orthorhombic ZnSiN2 by derived from HSE06, and from the study of doping limits (r²SCAN, against HSE06's band edges) → energy difference between the n-type and p-type doping limits 2.65 eV
byströmite (MgSb2O6) by r²SCAN → atomic volume 11.2 Å3/atom; vs lab value: volume = 10.97 Å³/atom (diffraction)
Cu2Sb-type MnAlGe (001) [#129] by RPBE → carbon adsorption energy calculated with the RPBE functional 3.11 eV
TiAl3-type Pd3Tl [I4/mmm] by r²SCAN → atomic volume 16.5 Å3/atom; vs lab value: volume = 16.11 Å³/atom (diffraction)
hexagonal NaNbS2 [#194], hydrogen interstitial defect by r²SCAN+rVV10, against HSE06's band edges → energy separation between the deepest defect level and the nearest band edge 0.23 eV, donor level below the CBM 0.23 eV, acceptor ionization energy 1.14 eV, formation energy of H_i⁺ at the VBM 0.99 eV
tetragonal Li2CaTiO4 [#121] by r²SCAN → atomic volume 11.1 Å3/atom
orthorhombic Zr3NiGe2 [#62] by r²SCAN → elongation of the equilibrium crystal shape 1, degree of flatness of the equilibrium particle shape 1.09, area fraction of the dominant facet family in the Wulff shape 26.4 %, average surface energy of the equilibrium crystal shape 1.80 J/m2, formation energy of a 5-nanometer particle -0.546 eV atom⁻¹, equilibrium morphology sphericity 0.95
HfTa2Si6 [C222] by r²SCAN → density ρ 8.79 g/cm³, decomposition energy (negative if stable) 26 meV/atom, cohesive energy 6.06 eV atom⁻¹, DOS at the Fermi level 0.19 per eV per atom
Ta5W3 [P4/mmm] by r²SCAN+rVV10 → ΔH_f -0.09 eV atom⁻¹
hexagonal Sc2Fe3Ru [#194] by r²SCAN → average energy of a set of vacancies 2.77 eV
monoclinic Zn2Sn2Sb3P [#5] by G₀W₀@r²SCAN (with r²SCAN's spin-orbit coupling added) → smallest direct bandgap in single-shot GW (G₀W₀) with spin–orbit effects 0.44 eV, calculated G₀W₀+SOC gap difference E_g(direct) − E_g(fundamental) 0.00 eV
monoclinic Ti3VMo (101) [#12] by r²SCAN → workfunction 3.58 eV